{"formula": "BaCuGa", "sg": "P-6m2", "xc": "r2SCAN", "V/N [Å³/atom]": 26.8}
{"formula": "ScNiP", "sg": "Pnma, no. 62", "case": "Co in an interstitial position", "xc": "r2SCAN", "remark": "with one Ni atom pushed out of its site, with the framework broken", "single-atom cobalt binding energy in the host [eV]": -3.10}
{"formula": "Sr3Al2O6", "sg": "R-3m", "xc": "G0W0@r²SCAN (with r²SCAN's spin-orbit coupling added)", "calculated lowest direct G₀W₀ quasiparticle gap including SOC [eV]": 6.01, "calculated G0W0+SOC direct–fundamental gap difference [eV]": 0.02}
{"formula": "GaAl3O6", "sg": "R-3, no. 148", "xc": "DD-RSH-CAM", "bandgap calculated with the DD-RSH-CAM functional [eV]": 8.72, "measured": "GaAl3O6 (alloy, R-3c): band gap 7.88 eV (film, XPS energy-loss onset)"}
{"formula": "VW4Mo4", "sg": "Fmmm, no. 69", "case": "(131) face", "xc": "r2SCAN", "work function Φ [eV]": 4.28}
{"formula": "Ta11Al4", "sg": "P2/m, no. 10", "case": "(101) face", "xc": "r2SCAN", "surface energy σ [J m-2]": 2.52}
{"formula": "cubic K2Sn2O3", "xc": "r²SCAN+rVV10", "incompressibility [GPa]": 30}
{"formula": "TlSbSeS", "sg": "P-1, no. 2", "xc": "r²SCAN+rVV10", "V/N [Å³/atom]": 27.7}